Simulation summary

| Crystal | Symmetry | System | experiment | Method | Remark | Result |
|---|---|---|---|---|---|---|
| orthorhombic Ti2IrCo2Al | Amm2, orthorhombic | ε_biax = +1.5% in the (100) plane, all other strains zero | - | DFT-PBEsol | - | N(E) within ~0.2 eV of EF 0.750 states/eV per atom; E_strained − E_unstrained 6.759 meV/atom; mean in-plane stress (negative in compression) 5.805 GPa |
| monoclinic LuTaO4 | P2/c, monoclinic | - | volume = 11.92 Å³/atom (diffraction) | DFT-PBE | - | average volume per atom 12.6 A^3/atom |
| Ag2Li3Cl4Br | R3m | - | - | DFT-PBE | - | average electron effective mass 0.53 m₀ |
| trigonal Sc2GaN3 | P-3m1, trigonal | - | - | DFT-PBEsol | - | crystal density 5.288 g/cc; average nearest-neighbor distance 2.183 Å; a-axis length 3.124 Å; unit cell dimension c 7.492 Å; mean Ga-site bond distance (CN = 6) 2.156 Å |
| tetragonal Bi2VSbO8 | I-4, tetragonal | in the Bi2VAsO8 lattice | - | DFT-PBEsol | - | mh* (harmonic average over directions) 1.120 m₀ |
| GaAl2Sb3 | P3m1 | -1.2% uniaxial strain along [0001] | - | DFT (LDA) | - | computed energy band gap 0.20 eV |
| orthorhombic PbFeBO4 | Pnma, orthorhombic | - | a = 7.009, b = 5.941, c = 8.334 Å (293 K, diffraction, on the paper's own axes) | PBE+U | - | a-axis length 7.285 Å; cell parameter along the b axis 6.085 Å; unit cell dimension c 8.337 Å |
| B-Ta2O5 | C2/c, monoclinic | at 6 GPa | - | vdW-DF-cx | doubtful | mh* (harmonic average over directions) 3.703 m₀ |
| orthorhombic PtPdGeSi | Pmn2_1, orthorhombic | +2% [001] uniaxial strain | - | SevenNet-0 (machine-learned potential) | - | E_strained − E_unstrained 0.948 meV/atom; uniaxial stress (tension positive) 0.949 GPa |
| LaZn2 | Imma | - | - | DFT-r2SCAN | - | N(E) within ~0.2 eV of EF 0.812 states/eV per atom |
| hexagonal BN | P-6m2, hexagonal | - | BN (hexagonal (h-BN), P63/mmc): smallest direct gap = 6.45 eV (film, doped, 300 K, photocurrent excitation spectroscopy) | GW (G₀W₀@PBE) | - | computed direct gap Eg,dir 5.902 eV |
| tetragonal W3MoO12 | P4/mmm, tetragonal | -1% [100] uniaxial strain | - | DFT-PBEsol | - | E_strained − E_unstrained 2.936 meV/atom; uniaxial stress (tension positive) -6.550 GPa |
| monoclinic PbZn3Se2Te2 | Pm, monoclinic | - | - | HSE06@PBE | - | computed energy band gap 1.44 eV |
| Sc4Te3Se3 | - | 2D sheet | - | WC | doubtful: it includes the strain energy of another functional's geometry | formation energy per atom -1.39 eV per atom |
| hexagonal TiWS2Se2 | P-6m2, hexagonal | - | - | DFT-r2SCAN | - | N(E) within ~0.2 eV of EF 0.312 states/eV per atom |
| cubic LiH | Fm-3m, cubic | -1.5% [110] uniaxial strain | - | MACE-MPA-0 (machine-learned potential) | - | E_strained − E_unstrained 0.575 meV/atom; uniaxial stress (tension positive) -1.581 GPa |